Task: estimate the GGA-PBEsol result for Co (Fm-3m).
Answer: net magnetic moment 1.67 μB per atom
Measurements on Co (Fm-3m) find a saturation moment per atom of 1.7 μB (fcc, bulk phase value).

Task: estimate the WC result for rhombohedral Li4Co3NiO8 (R-3m).
Answer: net magnetic moment 0.06 μB per atom

Q: What does GGA-PBEsol give for tetragonal MnFeCo3Ni3 (P4mm)?
A: The net magnetic moment is 1.30 μB per atom.

Task: estimate the WC result for tetragonal CrZrCN (P4/mmm) (same cell size and shape as VZrCN).
Answer: net magnetic moment 0.63 μB per atom

Task: estimate the GGA-PBEsol result for FePdNi (Imm2) (-1% uniaxial strain along [010]).
Answer: net magnetic moment 1.24 μB per atom

Task: estimate the GGA-PBE result for orthorhombic MnFePt2 (Pmmm) (uniaxial [010] strain of +1.6%).
Answer: net magnetic moment 0.00 μB per atom

Task: estimate the GGA-PBE result for CoCu (P63/mmc).
Answer: net magnetic moment 0.78 μB per atom

Q: What does GGA-PBEsol give for L21 Co2CrGa?
A: The net magnetic moment is 0.75 μB per atom.
In the lab, it shows a saturation moment per atom of 0.752 μB (L2_1 Heusler).

Q: What does GGA-PBE give for hexagonal Y3Co13C2 (P6/mmm)?
A: The net magnetic moment is 0.70 μB per atom.

Q: What does PBE+U give for orthorhombic CsBeNiF6 (Imma)?
A: The net magnetic moment is 0.00 μB per atom.

Task: estimate the r2SCAN meta-GGA result for rhombohedral PtRhCo2 (R-3m).
Answer: net magnetic moment 1.24 μB per atom

Task: estimate the r2SCAN+rVV10 result for tetragonal dicobalt arsenide (P4/nmm).
Answer: net magnetic moment 0.45 μB per atom

Q: What does r2SCAN meta-GGA give for rhombohedral Bi2RuFeO6 (R3) (+1.6% [0001] uniaxial strain, lateral dimensions fixed)?
A: The net magnetic moment is 0.60 μB per atom.

Task: estimate the PBE+U result for LiPdVO4 (Imma).
Answer: net magnetic moment 0.00 μB per atom

Q: What does r2SCAN meta-GGA give for hexagonal manganese monoarsenide (P6_3/mmc) (wurtzite starting geometry) (remark: not the ground state)?
A: The net magnetic moment is 2.00 μB per atom.
Experiment gives it a saturation moment per atom of 1.7 μB (hexagonal NiAs-type, single crystal, 0 K, magnetization).

Q: What does GGA-PBE give for cubic Cr3Ir20C6 (Fm-3m)?
A: The net magnetic moment is 0.19 μB per atom.

Q: What does GGA-PBEsol give for CeAuSn (P63mc) (+1% uniaxial strain along [0001])?
A: The net magnetic moment is 0.33 μB per atom.

Task: estimate the vdW-DF2 result for CaCu5-type LaCo5 (+2% equibiaxial strain in (0001)).
Answer: net magnetic moment 1.15 μB per atom
Experiment gives unstrained LaCo5 (CaCu5 type, P6/mmm) a saturation moment per atom of 1.18 μB (4.2 K).

Task: estimate the GGA-PBEsol result for cubic manganese diselenide (Pa-3) (+3% biaxial (001) strain at constant perpendicular cell length) (remark: not the ground state).
Answer: net magnetic moment 0.35 μB per atom
Experiment gives MnSe2 (P-3m1) a saturation moment per atom of 1.3 μB (monolayer, film, approximate, MBE-grown on GaSe-seeded GaAs).

Q: What does PBE+U give for triclinic CsRb2V3O6 (P1)?
A: The net magnetic moment is 0.00 μB per atom.

Q: What does PBE+U give for monoclinic SrLuMn4O7 (Cc)?
A: The net magnetic moment is 0.08 μB per atom.

Q: What does revPBE give for tetragonal FeCo2Ni (P4mm) (same cell size and shape as FeCo2Pd)?
A: The net magnetic moment is 1.72 μB per atom.

Q: What does r2SCAN meta-GGA give for monoclinic Ba2PdNiF9 (P2_1)?
A: The net magnetic moment is 0.00 μB per atom.

Task: estimate the DFT-LDA result for CsCeO2 (P4/mmm).
Answer: net magnetic moment 0.06 μB per atom

Q: What does r2SCAN meta-GGA give for corundum-type divanadium trioxide (FM)?
A: The net magnetic moment is 0.80 μB per atom.

Task: estimate the r2SCAN+rVV10 result for cubic mercury thiochromite (Fd-3m) (uniaxial [001] strain of -3%).
Answer: net magnetic moment 0.86 μB per atom
In experiments on unstrained HgCr2S4 (spinel, Fd-3m), the saturation moment per atom is 0.764 μB.

Q: What does GGA-PBE give for Fe3Co3Mg2C2 (P4mm) (on the lattice of Fe3Co3Zn2C2)?
A: The net magnetic moment is 0.49 μB per atom.

Task: estimate the GGA-PBE result for hexagonal Y2CrCoO6 (P-6m2).
Answer: net magnetic moment 0.46 μB per atom

Q: What does SCAN give for Sr2TiFeO6 (Fm-3m) (+3% uniaxial strain along [110]) (remark: doubtful: the run may have ended in a false, metastable or unconverged electronic or spin state)?
A: The net magnetic moment is 0.27 μB per atom.

Task: estimate the HSE06 hybrid DFT result for TaReS3Se (P3m1).
Answer: net magnetic moment 0.13 μB per atom

Q: What does DFT-LDA give for TiAuCu2 (P4/mmm)?
A: The net magnetic moment is 0.05 μB per atom.

Task: estimate the PBE+U result for orthorhombic Mn2Mo2O7 (Fdd2).
Answer: net magnetic moment 0.73 μB per atom